PuTl3 in Pm-3m, #221, +4.5% equibiaxial strain in (111) by GGA-PBEsol -> net moment 0.00 μB per atom
Nb3Co in P4/mmm, on the lattice of Nb3Ru by r²SCAN -> net moment 0.30 μB per atom
CsErCdTe3 in Cmcm, #63, uniaxial strain ∥ [001]: +1.5% by r²SCAN -> net moment 0.50 μB per atom
NiTiO3 in R32, R32 order with 88% unlike pairs by PBEsol+U (remark: not the ground state) -> net moment 0.40 μB per atom [lab value: NiTiO3 (R-3): saturation moment per atom 0.446 μB (in a saturating field, 1.5 K, pulsed-field magnetisation)]
Ca6CrSO7 in F-43m, #216 by GGA-PBEsol -> net moment 0.13 μB per atom
Ti2Cu3Ga in Cmmm by HSE -> net moment 0.54 μB per atom
FeZn3O4 in Amm2, #38, moments aligned in the same direction by r²SCAN -> net moment 0.52 μB per atom
YCrO3 in Pnma, +1.6% uniaxial strain along [100] by HSE (remark: not the ground state) -> net moment 0.60 μB per atom
UCo2Ge2 in I4/mmm, #139, (001) plane strained biaxially by +2.4%, remaining dimensions unchanged by HSE -> net moment 1.24 μB per atom
Sc3HfCo4 in Pmmm, #47, -1.5% equibiaxial strain in (001) by GGA-PBEsol -> net moment 0.14 μB per atom
SmAuGe in Cmc2_1, #36 by r²SCAN -> net moment 0.00 μB per atom
Mg2IrO4 in P2/m, #10 by optB88-vdW -> net moment 0.09 μB per atom
Ru3Ni2 in R-3m by GGA-PBEsol -> net moment 0.15 μB per atom
Cu3As2O8 in P-1, #2, ε = -2.25% along [100], all other strain components zero by GGA-PBEsol (remark: not the ground state) -> net moment 0.18 μB per atom
Mo3Mn5 in P4/mmm, #123 by LDA -> net moment 0.52 μB per atom
URh2Si2 in I4/mmm, #139, (110) plane strained biaxially by +3.6%, remaining dimensions unchanged by HSE -> net moment 0.00 μB per atom
LuRh2Ni in P4/mmm, on the lattice of LuPt2Ni by GGA-PBEsol -> net moment 0.00 μB per atom
CrIn in Fd-3m by r²SCAN -> net moment 0.00 μB per atom
CsUCuSe3 in Cmcm, #63 by HSE -> net moment 0.33 μB per atom
PtFe in R-3m by r2SCAN+SOC -> net moment 1.69 μB per atom [lab value: PtFe (P4/mmm): net moment 1.7 μB/atom]
Sc2HfTiRu2Co2 in P4mm, #99, +2.25% shear, axes [001] and [110] by r²SCAN -> net moment 0.10 μB per atom
VAu4 in I4/m, #87, moments aligned in the same direction by r²SCAN -> net moment 0.42 μB per atom [lab value: VAu4 (I4/m): saturation moment per atom 0.2 μB (approximate, one of several experimental values)]
Co2PtSiGe in Amm2, #38, 4 GPa by r²SCAN -> net moment 0.00 μB per atom
α-O in C2/m by r2SCAN+rVV10 (remark: doubtful: a reported test of magnetic order or of stability may not show what is said of it) -> net moment 1.00 μB per atom